At the DFT-LDA level, half-Heusler titanium nickel tin shows a bulk modulus K of 150 GPa. As measured, it has a bulk modulus of 124.9 GPa.
At the r2SCAN+D3 level, monoclinic nickel tungstate (remark: in its own antiferromagnetic order) shows a magnetic moment of 0.00 Bohr magnetons per atom.
According to DFT-LDA, rock salt strontium telluride has an effective isotropic shear modulus μ of 23.7 GPa, an isotropic Young's modulus of 59.1 GPa, an orientation-averaged Poisson's ratio of 0.249, a single-crystal elastic constant C11 of 96.4 GPa, a single-crystal elastic constant C12 of 10.6 GPa and a single-crystal elastic constant C13 of 10.6 GPa.
At the DD-RSH-CAM with spin-orbit coupling level, KInS₂ (C2/c, monoclinic) (structure relaxed with r2SCAN+rVV10) shows a calculated minimum vertical gap between the valence and conduction bands of 4.18 eV.
According to r2SCAN+D3, skutterudite CeOs₄P₁₂ has a bulk modulus K of 195 GPa. As measured, CeOs4P12 (Im-3) has a bulk modulus of 150 GPa (filled skutterudite, LaFe4P12 type, x-ray diffraction).
At the optB88-vdW level, cubic spinel cadmium chromite shows an a-axis lattice constant of 8.643 angstrom. As measured, it has a = 8.6 Å (H1_1 (spinel type), diffraction).
At the rev-vdW-DF2 level, zinc blende indium antimonide (F-43m, cubic) (remark: without LO-TO splitting) shows a maximum zone-center phonon frequency (no LO-TO splitting) of 168 cm^-1. In the lab, it shows a highest zone-centre phonon of 184.8 cm⁻¹.
At the MS2 level, MnNi (P4/mmm, tetragonal) shows a heat of formation of -0.22 eV per atom.
According to PBE+D3, B1 lithium chloride has a top Γ-point phonon frequency ν_max with the long-range dipole-dipole (LO-TO) correction of 408 cm^-1 and a LO phonon frequency at Γ of 408 cm^-1. As measured, LiCl (Fm-3m) has a zone-centre LO phonon of 398 cm⁻¹ (NaCl type, infrared reflectivity oscillator fit).
At the optB86b-vdW level, KGaSnSe₄ (I222, orthorhombic) shows an a-axis lattice constant of 6.476 angstrom, a unit-cell edge length b of 8.118 angstrom and a lattice constant c of 8.131 angstrom.
At the mTASK level, RbBa₂P₅O₁₅ (Pc, monoclinic) (r2SCAN-optimized structure) shows a calculated minimum vertical gap between the valence and conduction bands of 8.82 eV.
At the r2SCANh level, LaFe₄Sb₁₂ (Im-3, cubic) shows an a-axis lattice constant of 9.229 angstrom. Experimentally, it has a = 9.139 Å.
According to vdW-DF-cx, orthorhombic palladium diselenide (remark: the same as without the splitting, since it is a metal in vdW-DF-cx) has a top Γ-point phonon frequency ν_max with the long-range dipole-dipole (LO-TO) correction of 193 cm^-1.
At the r2SCAN0 level, Y3Fe5O12 (Ia-3d) shows a heat of formation of -2.80 eV per atom. Experimentally, it has a formation enthalpy of -4980 kJ/mol, or -2.58 eV/atom (cubic garnet, powder, 298 K, oxide melt drop solution calorimetry).
At the DFT (PBE) level, fcc silver shows a V/N of 17.9 Å³/atom. Experimentally, it has a volume of 17.05 Å³/atom (293 K, diffraction).
According to optB86b-vdW, pyrochlore Y2Ti2O7 (Fd-3m) has a heat of formation of -3.56 eV per atom. In experiments on it, the formation enthalpy is -3870 kJ/mol (powder, 298.15 K, oxide melt solution calorimetry).